compound, symmetry, system, functional, largest single-site spin moment (m_max) [Bohr magnetons], strain-induced change in total energy [meV per atom], "average in-plane normal stress (+ tensile, − compressive) [GPa]", measured
LiCrS2, "C2/m, #12", (001)-plane biaxial strain: +1.6%, GGA-PBEsol, 2.691, 3.640, 2.537, "unstrained LiCrS2 (P-3m1): ordered moment 2.26 μB (powder, for Cr, neutron diffraction)"